Comparing methods with experiment: lattice constant c

### C12H36Br2P4Tc (I-42m)
| source | value | notes |
|---|---|---|
| measured | 12.123 Å | 150 K, X-ray diffraction |
| rVV10 | 11.95 Å | calculated |

### rhombohedral GdOF
| source | value | notes |
|---|---|---|
| measured | 19.268 Å | rhombohedral |
| measured | 19.269 Å | powder X-ray diffraction |
| measured | 19.27 Å | rhombohedral, hexagonal axes |
| DFT-PBEsol | 19.17 Å | calculated |

### BaCu2GeS4 (P3121)
| source | value | notes |
|---|---|---|
| measured | 15.52 Å | single crystal, 296 K, single-crystal X-ray diffraction |
| DFT (r2SCAN) | 15.46 Å | calculated |

### Ca5As3 (P63/mcm)
| source | value | notes |
|---|---|---|
| measured | 6.75 Å | Mn5Si3 type, X-ray diffraction |
| DFT (r2SCAN) | 6.789 Å | calculated |

### BaFe2P2O8 (R-3)
| source | value | notes |
|---|---|---|
| measured | 23.368 Å | 293 K |
| measured | 23.36 Å | powder XRD |
| DFT (r2SCAN) | 23.48 Å | calculated |

### tetragonal rutile SnO2
| source | value | notes |
|---|---|---|
| measured | 3.17 Å | - |
| measured | 3.191 Å | tetragonal |
| measured | 3.187 Å | powder, room-temperature XRD |
| r2SCAN+D4 | 3.197 Å | calculated |
| B3LYP | 3.215 Å | calculated |
| DFT (r2SCAN) | 3.201 Å | calculated |
| HSE06+D3 | 3.179 Å | calculated |
| DFT-PBEsol | 3.213 Å | calculated |
| PBE0 | 3.189 Å | calculated |
| hybrid DFT (HSE06) | 3.189 Å | calculated |
| DFT-PBE | 3.239 Å | calculated |

### SrAs2O6 (P-31m)
| source | value | notes |
|---|---|---|
| measured | 5.41 Å | PbSb2O6 type |
| DFT (LDA) | 5.362 Å | calculated |
| DFT-PBE | 5.505 Å | calculated |
| DFT-PBEsol | 5.436 Å | calculated |
| DFT (r2SCAN) | 5.46 Å | calculated |

### LiAlO2 (P41212)
| source | value | notes |
|---|---|---|
| measured | 6.256 Å | single crystal, 298 K, single-crystal neutron diffraction |
| measured | 6.267 Å | γ |
| r2SCANh | 6.226 Å | calculated |
| DFT-PBEsol | 6.264 Å | calculated |
| DFT (LDA) | 6.168 Å | calculated |
| LAK | 6.244 Å | calculated |
| hybrid DFT (HSE06) | 6.233 Å | calculated |
| DFT-PBE | 6.298 Å | calculated |
| DFT (r2SCAN) | 6.244 Å | calculated |
| PBE+D3 | 6.248 Å | calculated |

### Hf3Ir5B2 (P4/mbm)
| source | value | notes |
|---|---|---|
| measured | 3.323 Å | diffraction |
| measured | 3.307 Å | single crystal, single-crystal X-ray diffraction |
| DFT (r2SCAN) | 3.374 Å | calculated |

### NpF3 (P63/mmc)
| source | value | notes |
|---|---|---|
| measured | 7.288 Å | LaF3 type (tysonite) |
| DFT-PBEsol | 7.186 Å | calculated |

### CuAlO2 (R-3m)
| source | value | notes |
|---|---|---|
| measured | 16.974 Å | powder X-ray diffraction |
| measured | 16.939 Å | delafossite |
| DFT-PBEsol | 16.21 Å | calculated |
| DFT (r2SCAN) | 16.27 Å | calculated |

### LiPtF6 (R-3)
| source | value | notes |
|---|---|---|
| measured | 13.592 Å | single crystal, 100 K, single-crystal X-ray diffraction |
| measured | 13.623 Å | - |
| DFT-PBEsol | 13.5 Å | calculated |
| DFT-PBE | 13.68 Å | calculated |
| DFT (r2SCAN) | 6.868 Å | calculated |

### Sr3AlO4F (I4/mcm)
| source | value | notes |
|---|---|---|
| measured | 11.144 Å | - |
| DFT (r2SCAN) | 11.17 Å | calculated |

### RbBO2 (R-3c)
| source | value | notes |
|---|---|---|
| measured | 7.78 Å | - |
| measured | 7.743 Å | 293 K |
| hybrid DFT (HSE06) | 7.912 Å | calculated |
| DFT-PBE | 8.046 Å | calculated |
| PBE0 | 7.922 Å | calculated |
| RPBE | 8.454 Å | calculated |
| DFT-PBEsol | 7.739 Å | calculated |
| DFT (r2SCAN) | 7.727 Å | calculated |
| PBE+D3 | 7.716 Å | calculated |
| MS2 | 7.759 Å | calculated |

### Na2BaMgP2O8 (P-3m1)
| source | value | notes |
|---|---|---|
| measured | 6.986 Å | X-ray diffraction |
| DFT-PBEsol | 6.927 Å | calculated |

### C14 TiCr2 (P63/mmc)
| source | value | notes |
|---|---|---|
| measured | 7.961 Å | MgZn2 type (C14), high-temperature form |
| measured | 7.984 Å | MgZn2 type |
| measured | 7.992 Å | powder XRD |
| measured | 8.005 Å | C14 |
| DFT (LDA) | 7.641 Å | calculated |
| DFT-PBE | 7.818 Å | calculated |
| HSE06+D3 | 7.621 Å | calculated |
| revTPSS | 7.766 Å | calculated |
| DFT-PBEsol | 7.729 Å | calculated |
| hybrid DFT (HSE06) | 7.582 Å | calculated |
| r2SCAN0 | 7.724 Å | calculated |
| PBE0 | 7.849 Å | calculated |